* GaInAs2 (Pmc21), (110) surface, 7.2 Å film: PET-OMat-S (machine-learned potential) specific surface energy 0.41 J m⁻²
* Rh₂Sn₃ intermetallic (P6₃/mmc, hexagonal), (112̄0) surface, slab thickness = 6.3 Å: DFT-HSE06 computed energy gap 0.00 eV
* lead oxide PbO₂ (Pnma, orthorhombic): PBEsol+D3 mean density of states in a window of roughly ±0.4 eV centred on E_F 0.562 states/eV per atom
* titanium sulfide TiS₂, Nb incorporated on the Ti sublattice in a sheet, 1 out of 12: DFT-PBEsol cell parameter a 3.347 Å, thickness between the outermost atoms 2.902 Å, ⟨d_NN⟩ (dopant site, 6-fold coordination) 2.438 Å, relative change in area per atom -0.175 %
* HfMn8Al3 (P3m1), Zn substituting for Al (next to 3 Al, 1 Hf and 12 Mn), 1 in 9: DFT-r2SCAN (remark: doubtful: the cells may be in different spin or electronic states, so their differences needn't come from the stated change) cell parameter a 5.047 Å, unit-cell parameter c 7.892 Å, ⟨d_NN⟩ (dopant site, 16-fold coordination) 2.985 Å, per-atom volume change ΔV/V_0 4.128 %
* calcium tantalum oxide Ca₂Ta₂O₇ (C2/m, monoclinic), (110) surface, slab thickness = 10.9 Å: DFT-PBEsol specific surface energy 0.80 J m⁻²
* Cu2C2N2SeS (Cm): PET-OMAD-S (machine-learned potential) ΔE_f 0.22 eV per atom
* KPO2H2 (C2/c), Ge substituting for P, 1 in 4: DFT-HSE06 cell parameter a 7.436 Å, cell length b 7.540 Å, unit-cell parameter c 7.276 Å, ⟨d_NN⟩ (dopant site, 4-fold coordination) 1.640 Å, per-atom volume change ΔV/V_0 1.913 %
* rubidium cobalt nickel sulfide Rb₂Co₂NiS₄ (Fmmm, orthorhombic), (110) surface, slab thickness = 7.3 Å: HSE12s magnetic moment 0.37 Bohr magnetons per atom
* YCu4Zn2 (I4/mmm), (101) surface, 11.6 Å film: DFT-HSE06 (remark: doubtful: it includes the strain energy of another functional's geometry) specific surface energy 1.42 J m⁻²
* B2 CoAl (Pm3̄m, cubic), Zn incorporated on the Co sublattice, 1 out of 16: DFT-r2SCAN cell parameter a 2.836 Å, ⟨d_NN⟩ (dopant site, 8-fold coordination) 2.510 Å, per-atom volume change ΔV/V_0 1.571 %
* SrRh₂Zn intermetallic (R3̄m, rhombohedral): GAM (remark: doubtful: it includes the strain energy of another functional's geometry) ΔE_f 0.02 eV per atom
* IrCo₅Al₆ intermetallic (Cmmm, orthorhombic), (010) surface, slab thickness = 12.1 Å: DFT-r2SCAN specific surface energy 2.42 J m⁻²
* lithium cadmium phosphide Li₄CdP₂ (R3̄m, rhombohedral), neutral vacancy on the Li sublattice (6-fold site), simulation box of 28 atoms: HSE03 (remark: doubtful) total spin magnetic moment of the cell 0.500 μ_B, maximum site-projected spin moment 0.074 μ_B
* MoFe4 (I4/m), neutral Fe-on-Mo antisite, 25-atom cell, Mo-rich: DFT-PBEsol ΔE_f -0.22 eV
* Hf2IrPd (C2/m): SevenNet-0 (machine-learned potential) bulk modulus B_0 139 GPa
* CuSiO3 (P21/m), Sn substituting for Cu, 1 in 6: MVS (remark: not the ground state; doubtful) computed largest eigenvalue gap in the neighborhood of the Fermi level 0.793 eV [experiment: undoped CuSiO3 (dehydrated dioptase, R-3): band gap 3.52 eV (powder, 300 K, UV-VIS reflectance)]
* manganese tin nitride Mn₃SnN (Pm3̄m, cubic): DFT-r2SCAN mean density of states in a window of roughly ±0.4 eV centred on E_F 0.699 states/eV per atom, spin polarisation near the Fermi level -57.66 %, maximum site-projected spin moment 3.316 μ_B [experiment: Mn3SnN (T1 tetragonal (c/a > 1)): ordered moment 3.5 μB (for Mn, Mn(III) site, approximate, preliminary data, neutron diffraction)]
* Sn₃Ge₃Si (Cm, monoclinic), neutral vacancy on the Sn sublattice (site 5 of 6), simulation box of 42 atoms: DFT-r2SCAN average outward displacement of the defect's nearest neighbors -0.423 Å, largest atomic shift in the host crystal 0.610 Å
* USn3 (Pm-3m): DFT-PBEsol (remark: not the ground state) cell parameter a 4.542 Å, mass density 10.53 g cm⁻³, mean NN distance 3.212 Å, shortest interatomic distance d_min 3.212 Å [experiment: a = 4.626 Å (Cu3Au type, 298 K, X-ray diffraction), density 9.95 g/cm³ (L12)]
* CaZn intermetallic (R3̄m, rhombohedral), (112̄0) surface, slab thickness = 4.3 Å: DFT-r2SCAN specific surface energy 0.75 J m⁻²
* Ni2Cu5 (Immm): DFT-HSE06 mean density of states in a window of roughly ±0.4 eV centred on E_F 0.321 states/eV per atom
* gold cobalt oxide AuCoO₂ (R3̄m, rhombohedral), (112̄0) surface, slab thickness = 12.9 Å: HISS EA 3.88 eV
* Cs2CuMnCl6 (I4/mmm), (100) surface, 14.4 Å film: HISS magnetic moment 0.40 Bohr magnetons per atom
* ruthenium copper oxide Ru₂CuO₆ (P4₂/mnm, tetragonal), neutral H in an interstitial position, relative to the pure elements, supercell of 36 atoms: r²SCAN+D3(BJ) ΔE_f -0.95 eV
* InAsO₄ (I4₁/amd, tetragonal): DFT-HSE06 computed minimum direct band gap 3.845 eV
* TiTa6Nb2 (P-3m1): r²SCAN+D3(BJ) mean density of states in a window of roughly ±0.2 eV centred on E_F 1.325 states/eV per atom
* Pd3Au2AgSn6 (C2/m), (100) surface, 6.6 Å film: DFT-r2SCAN mean NN distance 2.707 Å, height difference between the highest and lowest nuclei in the film 5.621 Å, shortest interatomic distance d_min 2.615 Å
* Nb₂WMo₄ intermetallic (Fmm2, orthorhombic), (100) surface, slab thickness = 4.7 Å: DFT-HSE06 computed energy gap 0.00 eV
* (100) ordered Sc₀.₂₅In₀.₅Al₀.₂₅N surface (I4̄, tetragonal), slab thickness = 7.2 Å: DFT-r2SCAN WF 5.54 eV
* LuScV2O8 (I-4): LAK (remark: doubtful) electron effective mass 2.90 m_e
* Ba2PbBr3I3 (P-62m): DFT-HSE06 electron effective mass 0.69 m_e